Calculated properties

compound & space group & system & functional & remark & computed direct band gap [eV] & experimental value \\
\hline
Pb3S2Se & P-3m1 & (10-10) slab, 3.7 Å thick film & HSE03 & - & 1.168 & - \\
cristobalite SiO2 & P4_12_12 & (001) slab, 8.5 Å thick film & DFT (LDA) & - & 3.747 & bulk SiO2 (P42/mnm): optical gap 8.75 eV (single crystal, 290 K, optical absorption threshold) \\
NiAs-type MgTe & - & (10-10) slab, 10.9 Å thick film & DFT (LDA) & - & 1.305 & bulk MgTe (F-43m): band gap 3.6 eV \\
alpha-HgI2 & P42/nmc & sheet, 3 layers & LDA (VWN) & - & 1.215 & bulk HgI2 (P42/nmc): band gap 2.13 eV (300 K) \\
galena (PbS) & Fm-3m & (110) slab, 12.5 Å thick film & DFT-r2SCAN & - & 1.321 & bulk PbS (rocksalt, Fm-3m): smallest direct gap 0.41 eV (300 K, direct) \\
B1 RbCl & - & (001) slab, 6.7 Å thick film & DFT-r2SCAN & - & 5.493 & bulk RbCl (rocksalt, Fm-3m): band gap 8.2 eV (80 K, direct, Γ15(3/2)-Γ1 interband threshold, optical absorption) \\
HfVSi4 & Amm2 & (010) surface, 7.1 Å film & DFT-PBE & doubtful: the gap is so narrow that the bands may be crossed or inverted & 0.030 & - \\
cuprite (Cu2O) & - & (111) slab, 9.7 Å thick film & DFT-PBEsol & - & 0.529 & bulk Cu2O (Pn-3m): band gap 2.17 eV (300 K, direct) \\
CuPN2 & I-42d & (110) surface, 9.3 Å film & DFT-HSE06 & - & 3.200 & - \\
rhombohedral perovskite AlLaO3 & - & (11-20) slab, 8.0 Å thick film & DFT-PBEsol & - & 3.851 & bulk AlLaO3 (R-3c): band gap 5.6 eV (single crystal, optical measurement) \\
InScO3 & R3c & (11-20) slab, 8.1 Å thick film & DFT-PBEsol & - & 2.115 & - \\
TiO2(B) & - & (110) slab, 10.7 Å thick film & DFT-r2SCAN & - & 3.241 & bulk TiO2 (anatase, I41/amd): smallest direct gap 3.5 eV \\
M'-type TaYO4 & - & (010) slab, 5.5 Å thick film & DFT-PBEsol & - & 4.563 & bulk TaYO4 (C2/c): band gap 5.0 eV (transmittance) \\
Hf3ZrO8 & Cmmm & (010) slab, 6.9 Å thick film & DFT-PBE & - & 3.789 & - \\
PtSn3Se8 & C2/m & atomically thin sheet, 1L nanosheet & HSE06@PBE & - & 1.447 & - \\
GeSiO4 & P2_1 & (001) slab, 7.0 Å thick film & RPBE & - & 2.857 & - \\
monoclinic ZrO2 & P21/c & (010) surface, 10.4 Å film & HSE06@PBE & - & 3.494 & bulk ZrO2 (monoclinic, P21/c): smallest direct gap 5.3 eV (electron energy loss spectroscopy) \\
Pb5Se2Te3 & C2/m & - & revPBE & - & 0.548 & - \\
γ-InSe & R3m & - & HSE06@PBE & - & 0.848 & smallest direct gap 1.35 eV (rhombohedral) \\
AlGa5N6 & P31m & (10-10) surface, 4.8 Å film & HSE06@PBE & - & 2.490 & - \\
Al2Ga2InAs5 & R3m & (11-20) slab, 8.1 Å thick film & DFT-PBEsol & - & 1.347 & - \\
gamma-TeO2 & - & (010) slab, 5.1 Å thick film & HSE03 & - & 4.092 & bulk TeO2 (alpha-TeO2 (paratellurite), P41212): smallest direct gap 3.79 eV (powder, diffuse reflectance spectroscopy) \\
tetragonal SrHfO3 & I4/mcm & (100) surface, 5.7 Å film & vdW-DF-C09 & - & 4.048 & SrHfO3 (Pnma): band gap 6.1 eV (film, spectroscopic ellipsometry) \\
antifluorite PtK2Cl6 & - & (111) slab, 5.8 Å thick film & DFT (LDA) & - & 1.936 & - \\